DFT results

- tetragonal Ga<sub>2</sub>Te<sub>5</sub> in I4/m, No. 87, +1.2% uniaxial strain along [001]: HSE06 calculated direct band gap 1.689 eV [expt.: Ga2Te5 (I4/m): smallest direct gap = 1.36 eV (film, optical absorption corrected for scattering)]